DFT results

When KSrFe<sub>4</sub>As<sub>4</sub> (P4/mmm) is calculated with r²SCAN, the volume is 20.8 Å³ per atom.
We ran r²SCAN on Y<sub>2</sub>ThCu<sub>4</sub> (P-1) and found that its volume is 20.3 Å³ per atom.
When PrGaO<sub>3</sub> (Imma) is calculated with r²SCAN, the volume is 11.7 Å³ per atom.
We ran PBE on antiperovskite La<sub>3</sub>InO (Pm-3m) and found that its volume is 26.4 Å³ per atom.
We ran r²SCAN on Ac<sub>4</sub>Ir<sub>16</sub>B<sub>16</sub>H (P1) (no spin) and found that its volume is 13.2 Å³ per atom.
When Sr<sub>3</sub>MgTa<sub>2</sub>O<sub>9</sub> (P-3c1) is calculated with r²SCAN, the volume is 12.8 Å³ per atom.
When YNi<sub>4</sub>Cu (P-6m2) is calculated with r²SCAN, the volume is 13.4 Å³ per atom.
We ran r²SCAN on LaCu2Si2 (I4/mmm) and found that its volume is 17.0 Å³ per atom.
When Mg3Al (Fm-3m) is calculated with PBEsol, the volume is 20.5 Å³ per atom.
When YBi<sub>2</sub>MnO<sub>8</sub> (C2/m) is calculated with r²SCAN, the volume is 14.0 Å³ per atom.
When BaAlSi (P-6m2) is calculated with r2SCAN+rVV10, the volume is 27.6 Å³ per atom.
Measurements on BaSbSe2F (P-1) find a volume of 26.88 Å³/atom (293 K, diffraction). We ran r2SCAN+rVV10 on BaSbSe<sub>2</sub>F (P-1) and found that its volume is 27.1 Å³ per atom.
When BaBiCoO<sub>4</sub> (P2<sub>1</sub>/c) is calculated with r2SCAN+U, the volume is 15.9 Å³ per atom.
We ran LDA on Cs<sub>3</sub>BaH<sub>5</sub> (P-3m1) and found that its volume is 24.2 Å³ per atom.
When CaTiBr<sub>6</sub> (C2) is calculated with rev-vdW-DF2, the volume is 31.1 Å³ per atom.
When Zr<sub>3</sub>Mo<sub>2</sub>Ga<sub>3</sub>B (P6<sub>3</sub>/mcm) is calculated with r²SCAN, the volume is 16.3 Å³ per atom.
When NbAsSe<sub>2</sub> (R-3m) is calculated with r²SCAN, the volume is 24.1 Å³ per atom.
We ran r²SCAN on Ir₃ZnB₂ (Pmmm, #47) and found that its volume is 11.8 Å³ per atom.
When FeGaO<sub>2</sub>Cl<sub>2</sub> (P2<sub>1</sub>) is calculated with r2SCAN+U+rVV10, the volume is 19.9 Å³ per atom.
When Cs<sub>3</sub>HF<sub>2</sub> (I4/mmm) is calculated with r2SCAN+rVV10, the volume is 27.3 Å³ per atom.
We ran r²SCAN on C15b MgCu<sub>4</sub>Sn and found that its volume is 14.2 Å³ per atom.
We ran r²SCAN on La<sub>2</sub>CoPd (Amm2) and found that its volume is 24.3 Å³ per atom.
When NaAlTe<sub>2</sub> (I-42d) is calculated with r2SCAN+rVV10, the volume is 33.1 Å³ per atom.
We ran r²SCAN on FeSi-type RuGe and found that its volume is 14.3 Å³ per atom.